With CHGNet 0.3.0 (machine-learned potential), we obtain for Cd3F2Br2Cl2 (Fmmm) (uniaxial strain ε = -0.5% along [001]) a volume of 30.1 Å^3/atom.
Calculations on γ-InSe (uniaxial strain ε = +2% along [0001]) with optB88-vdW yield a volume of 31.3 Å^3/atom.
When V2O5 (Pmmn) is measured, the volume is 12.65 Å³/atom (diffraction). With PET-MAD-S 1.6 (machine-learned potential), we obtain for V2O5 (I4/mmm) a volume of 15.2 Å^3/atom.
With rigid-ion Morse (force field), we obtain for GeSi3O8 (Immm) ((010) biaxial strain, ε = -1.5%) a volume of 8.5 Å^3/atom.